Simulation summary

formula, symmetry, observed, theory, result
CsZn4AsP2, P4/mmm, -, r2SCAN, calculated density 5.01 g/cm^3; E_compound − E_competing phases 10 meV per atom; cohesive energy Ec 2.43 eV atom⁻¹
PaPt2Ga, P63/mmc, -, r2SCAN, average volume per atom 18.9 Å^3/atom
Ba2SrCr2O8, P1, -, r2SCAN+U fit to orders, spin-wave bandwidth from exchange constants fitted to magnetic orderings 25 meV; paramagnetic Curie temperature θp by total-energy mapping of magnetic orders 27 K; magnon stiffness by total-energy mapping analysis 43 meV Å²
K2NaScF6 double perovskite, -, volume 15.20 Å³/atom (diffraction), PBE, average volume per atom 15.9 Å^3/atom
cesium hexafluorocobaltate(IV), I4/mmm, -, r2SCAN, maximum magnetic moment on an individual atom 0.81 μB; magnetization 0.07 T
Li2PbGeS4, I-42m, -, HSE06, total magnetic moment per atom 0.00 μB per atom
BaP3, P21/c, -, r2SCAN, high-frequency dielectric constant ε∞ (r2SCAN) 9.01
CsBr2F, P21/m, -, r2SCAN+rVV10, calculated density 3.73 g/cm^3; cohesive energy Ec 2.65 eV atom⁻¹